Calculated properties

Crystal  Symmetry  Case  Functional  Bulk modulus [GPa]  experiment
GeIrTi  P-6m2  -  PET-OMat-S (machine-learned potential)  183  -
In2Pd6Sc  P-62m  -  PET-MAD-S 1.6 (machine-learned potential)  118  -
HfP2Rh2  P-3m1  -  PET-OMat-S (machine-learned potential)  178  -
Li2MnSiTe4  I-42m  keeping the MgLi2SiTe4 lattice  PBEsol  27  -
CrMnP2  P6_3/mmc  -  PBEsol  182  -
TiAg  R-3m  -  EAM (force field)  109  -
C5Si4Ti  R3m  -  MACE-MPA-0 (machine-learned potential)  201  -
Au5In  P2/m  -  r2SCAN  137  -
Zr  Fm-3m  -  PET-MAD-S 1.6 (machine-learned potential)  73  Zr (hcp (alpha), P63/mmc): bulk modulus = 92 GPa (300 K, XRD P-V-T data)
LiTaTe2  P6_3/mmc  -  PBEsol  58  -
As6Ga7Sb  R3m  -  PET-OMat-S (machine-learned potential)  56  -
Ca2TaPt4Si3  P-4m2  -  PBEsol  144  -
Na2Li2SeTe  P4mm  -  SevenNet-0 (machine-learned potential)  24  -
AtCN  R3m  -  rVV10  20  -
LuIn2BiTe4  P2/m  on the lattice of LaIn2BiTe4  PET-OMat-S (machine-learned potential)  21  -
F3O3Rb3Te  R3  -  r2SCAN  36  -
Ca3STe2  P-3m1  -  AM05  44  -
Cu2ZnBr2I2  P1  -  GFN1-xTB (tight binding)  23  -
Hg2SiTe4  I-42m  -  r2SCAN  26  -
HfMo5  Cmmm  -  r2SCAN  234  -
Al5As4InP2  P3m1  -  PET-OMAD-S (machine-learned potential)  70  -
IrW5  Cmmm  -  PBEsol  326  -
Pt5SiZn  P4/mmm  -  r2SCAN  227  -
kesterite copper zinc silicon sulfide  I-4  keeping the Cu2ZnGeS4 lattice  HSE12s  65  -